DFT results

Experimentally, unstrained GaS (P63/mmc) has a smallest direct gap of 2.92 eV (modulated reflectance at room temperature). At the DD-PBE0 level, β-gallium monosulfide (+3% uniaxial strain along [11-20], other dimensions held) shows a calculated minimum vertical band gap of 2.521 eV.
According to r2SCAN meta-GGA, CaPd2Pb in Immm has an average volume per atom of 19.9 Å3/atom.
According to WC, molybdenum monophosphide in P-6m2 (+1.5% shear strain between [0001] and [11-20]) has an average DOS within approximately ±0.2 eV of the Fermi level of 0.407 states/eV per atom and an average Fermi velocity of 6.019 10⁵ m/s.
According to r2SCAN meta-GGA, ordered TiSi0.5Ge0.5 in P2/m has an average DOS within approximately ±0.2 eV of the Fermi level of 0.521 states/eV per atom, a Drude plasma energy ħω_p averaged over directions of 4.440 eV and a direction-averaged ρλ of 13.79 10⁻¹⁶ Ω m².